- LaY₃Lu₄O₁₂ (space group No. 6): MACE-MPA-0 (machine-learned potential) E_form -3.72 eV atom⁻¹
- Sc₄IrBi₂ (space group No. 140), (1 0 0) surface, thickness t = 11.0 Å: HSE12 (remark: doubtful: it includes the strain energy of another functional's geometry) surface energy σ 1.11 J m-2
- Cd₄SSe₃ (space group No. 12), neutral vacant S site (Va(S)), relative to the pure elements, supercell of 32 atoms: DFT (PBEsol) (remark: doubtful: it relaxed to a cell whose proportions differ from the given one's by over 8%) defect formation enthalpy ΔHf 1.65 eV
- Ba₃RuN₃ (space group No. 176), neutral vacant Ru site (Va(Ru)), supercell of 28 atoms: HSEsol electronic DOS in a window of about ±0.4 eV centered on the Fermi energy 0.527 states/eV per atom
- Sr₂Cu (space group No. 62), (0 1 0) surface, thickness t = 8.6 Å: HSE06 hybrid DFT theoretical energy gap 0.00 eV
- Pb₂SSe (space group No. 141), (1 1 0) surface, thickness t = 10.6 Å: optB88-vdW (remark: doubtful: the gap is so narrow that the bands may be crossed or inverted) theoretical energy gap 0.08 eV; vs experimental value: bulk PbS0.5Se0.5 (alloy, Fm-3m): band gap = 0.33 eV (300 K)
- Nb₇Mn₆ (space group No. 166): PET-OMat-S (machine-learned potential) polycrystalline shear modulus in the Voigt-Reuss-Hill approximation 45.92 GPa, modulus of elasticity (Hill average) 126.5 GPa, elastic modulus C11 229.2 GPa, elastic modulus C12 138.1 GPa, elastic modulus C13 144.4 GPa, elastic modulus C33 235.8 GPa
- orthorhombic cesium lead chloride (space group No. 62): r2SCAN meta-GGA ρ 4.400 g/cm^3, average distance from each atom to its closest neighbor 2.966 Å, a 9.314 Å, b 4.456 Å, lattice parameter c 16.24 Å, ⟨dNN⟩ for Cl 2.859 Å; vs experimental value: density = 4.24 g/cm³ (orthorhombic, 298 K), a = 7.914 Å (powder XRD, on the paper's own axes)
- LaMo₂Si₂C (space group No. 123), Al dopant on a Si site (Al(Si)), 1-in-8 replacement: r2SCAN meta-GGA a 4.239 Å, lattice parameter c 5.520 Å, mean dopant-site bond length (CN = 5) 2.631 Å, relative change in mean atomic volume 0.901 %
- HfZr₄NbN₆ (space group No. 156), neutral vacant Zr site (Va(Zr)) (site 2 of 4), relative to the pure elements, supercell of 36 atoms: r2SCAN meta-GGA defect formation enthalpy ΔHf 2.54 eV
- WMo₂S₄Te₂ (space group No. 8), two-dimensional crystal, 1 monolayer: rev-vdW-DF2 hole effective mass (harmonic mean over directions) 0.667 m0
- Ba₂LaRuO₆ (space group No. 148), Cl dopant on an O site (Cl(O)), 1-in-18 replacement: optB88-vdW (remark: not the ground state; doubtful: it includes the strain energy of another functional's geometry) substitution energy 1.24 eV